CoNiTe$_{2}$ (P$\bar{3}$m1), at 20 gigapascals | DFT-PBE | lattice parameter c: 5.038 angstrom | ρ: 9.800 g cm⁻³ | mean nearest-neighbor separation: 2.513 angstrom | shortest Ni nearest-neighbour distance: 2.519 angstrom | maximum first-shell bond length around nickel: 2.555 angstrom | relative change in volume ΔV/V$_{0}$: -12.59 %
RhCo (P-6m2), +2.4% biaxial strain in the (10-10) plane, other dimensions held | rSCAN | density of electronic states g(E) within roughly 0.2 eV on either side of the Fermi level: 0.843 states/eV per atom | mean Fermi speed: 4.376 10⁵ m/s | spin polarisation near the Fermi level: -52.19 % | largest atomic spin magnetic moment: 2.120 Bohr magnetons
Pt2CuPb (Fm-3m) | DFT-PBEsol | volume: 16 Å³/atom
HoMn4Al8 (I4/mmm) | DFT-PBE | volume: 15 Å³/atom
Ba2HfPbO6 (P4/mmm) | PBEsol+U | volume: 15 Å³/atom
Cd4SSe2Te (P3m1), P3m1 order with 10% unlike pairs | PW91 (remark: doubtful: so small a gap may close between the k-points) | calculated energy band gap: 0.0 eV
strontium stannate (SrSnO$_{3}$) (P4/mbm) | DFT-PBE | ρ: 6.170 g cm⁻³ | mean nearest-neighbor separation: 2.185 angstrom | cell parameter a: 5.733 angstrom | lattice parameter c: 4.166 angstrom | minimum pair distance r$_{min}$ around Sn sites: 2.072 angstrom; vs experiment: SrSnO3 (perovskite, Pnma): density = 6.434 g/cm³ (from unit-cell volume)
SnZnO$_{2}$ (P4mm) | PBE+D3(BJ) (remark: doubtful) | electron effective mass m*: 0.32 m_e
TaNb$_{2}$VC$_{2}$ (Cm) | DFT-PBEsol (remark: doubtful: it includes the strain energy of another functional's geometry) | enthalpy of formation: -0.5 eV atom⁻¹
Zn$_{2}$LaSbO$_{6}$ (R$\bar{3}$) | DFT-PBEsol | lowest zone-center optical phonon frequency (negative if imaginary): 96.94 cm⁻¹ | mean high-frequency relative permittivity: 4.110 | direction-averaged n(0): 2.027 | birefringence (n$_{e}$ − n$_{o}$): -0.040
PbSc$_{2}$ZrO$_{6}$ (R32) | DFT-PBE | calculated energy band gap: 2.4 eV
WNbAlN$_{3}$ (P$\bar{6}$2m) | PET-OMAD-S (machine-learned potential) | volume: 11 Å³/atom
1T-tin diselenide (P$\bar{3}$m1), +1% uniaxial strain parallel to [11$\bar{2}$0] | PBE+D3 | volume: 27 Å³/atom; vs experiment: unstrained SnSe2 (P-3m1): volume = 25.64 Å³/atom (diffraction)
VMn3O8 (C2/m) | PET-OMat-S (machine-learned potential) | lowest zone-center optical phonon frequency (negative if imaginary): 108.3 cm⁻¹
Ru$_{7}$Rh (Amm2), [001]–[100] shear strain: +3.6% | vdW-DF2 | density of electronic states g(E) within roughly 0.2 eV on either side of the Fermi level: 0.885 states/eV per atom
WIrO6 (P4/mmm), +2.4% uniaxial strain along [001], other dimensions held | DFT-r2SCAN | mean nearest-neighbor separation: 1.900 angstrom | shortest W nearest-neighbour distance: 1.887 angstrom | maximum first-shell bond length around tungsten: 1.933 angstrom